First-principles data

At the SCAN+rVV10 level, triclinic As3Cd2PPbSn (No. 1) (biaxially strained by +3% in the (001) plane) shows a volume of 28.5 Å³/atom.

Experiment gives unstrained SZn (2H, P63mc) a band gap of 3.91 eV (2 K, gap at Gamma). According to HSE06, wurtzite SZn (biaxially strained by +3% in the (11-20) plane) has a computed band gap of 2.97 eV.

According to PBEsol, rhombohedral CN3Nb2Zr2 (No. 166) has a volume of 11.3 Å³/atom.

At the PBEsol level, CsCl-type CoSi (alternating spin-up and spin-down (110) planes) shows a density of states within about 0.4 eV of the Fermi level of 0.830 states/eV per atom, a largest spin moment on one atom of 0.000 μB and an energy relative to the ferromagnetic start of 7.57 meV per Co atom.

At the PBEsol+SOC level, tetragonal SSiU (No. 129) shows a net moment of 0.42 μB/atom.

In the lab, Ag (Fm-3m) shows a volume of 16.87 Å³/atom (diffraction). At the r²SCAN level, fcc Ag shows a volume of 17.3 Å³/atom.

According to B3PW91, triclinic BiP4Sb3Te4 (No. 1) has a computed band gap of 0.97 eV.

According to PBEsol, tetragonal Ag2F8U (No. 139) has a hole mass (harmonic mean over directions) of 5.128 m_e, a shear modulus (Hill average) of 5.40 GPa, a Young's modulus (Hill average) of 15.37 GPa, an elastic constant C11 of 36.99 GPa and an elastic constant C12 of 20.90 GPa.

At the r²SCAN level, Zn4MnSe4Te (I-4) shows a volume of 24.3 Å³/atom.

According to r²SCAN, orthorhombic Al3NiY (No. 62) ([010] axis strained uniaxially by +0.75%) has a longest distance from Y to its first shell of neighbours of 3.329 Å and a mean transverse strain of -0.158 %.

According to PBEsol+DMFT, Mn7NiN2 (P4/mmm) has a largest lasting moment of a d shell in the paramagnet of 2.958 μB and a largest instantaneous moment of a d shell of 3.263 μB.

According to r2SCAN+rVV10, Fe2Cr3O12 (P21/c) (on the lattice of Fe2Se3O12) has a net moment of 0.59 μB/atom.

At the RPA@r2SCAN level, Li3VO4 (I-42m) (remark: doubtful: it includes the strain energy of another functional's geometry) shows an energy of formation of -2.46 eV/atom.

At the r²SCAN level, Ba2Cu2NiO2Se2 (I4/mmm) shows a density of states within about 0.2 eV of the Fermi level of 0.453 states/eV per atom.

At the r²SCAN level, monoclinic BaCaO8Rh2 (No. 5) shows a density of 4.616 g/cm³, a mean distance to the nearest neighbour of 1.959 Å, a lattice constant a of 7.211 Å, a lattice constant b of 9.478 Å, a lattice constant c of 6.093 Å and a β of the conventional cell of 118.0 °.

According to PBEsol+SOC, monoclinic Ce4IrS2Se (No. 10) has a net moment of 0.21 μB/atom.

At the EV93 level, tetragonal Ba2OsP2 (No. 139) shows a net moment of 0.04 μB/atom.

According to r2SCAN+D3(BJ), triclinic Au2Br8Sn (No. 2) (remark: doubtful: the gap is so narrow that the bands may be crossed or inverted) has a computed band gap of 0.07 eV.

At the HISS level, MnP-type PdSi (Pnma) shows a density of states within about 0.2 eV of the Fermi level of 0.222 states/eV per atom, a shear modulus (Hill average) of 69.61 GPa, a Young's modulus (Hill average) of 184.2 GPa, a Poisson's ratio (Hill average) of 0.323, a longitudinal speed of sound in a polycrystal of 5.876 km/s and a transverse speed of sound in a polycrystal of 3.003 km/s.

At the PBEsol level, rhombohedral Ge3NiPt2 (No. 160) shows a density of states within about 0.2 eV of the Fermi level of 0.606 states/eV per atom.

According to AM05, orthorhombic In2N6Sc3Y (No. 38) (biaxially strained by -3.6% in the (001) plane) (remark: doubtful) has a mean electron mass of 0.31 m_e.

At the r²SCAN level, monoclinic AlCo4Cu3 (No. 8) shows a density of states within about 0.2 eV of the Fermi level of 0.648 states/eV per atom, a spin polarisation near the Fermi level of -52.94 % and a largest spin moment on one atom of 1.803 μB.

According to PET-MAD-S 1.6 (machine-learned potential), LaGaSbBi (C2221) has a shear modulus (Hill average) of 26.35 GPa, a Young's modulus (Hill average) of 67.45 GPa, a Poisson's ratio (Hill average) of 0.280, a longitudinal speed of sound in a polycrystal of 3.342 km/s, a transverse speed of sound in a polycrystal of 1.847 km/s and an elastic Debye temperature of 199.4 K.

According to MS-B86bl, TiPtGa (P63/mmc) has an energy of formation of -0.91 eV/atom.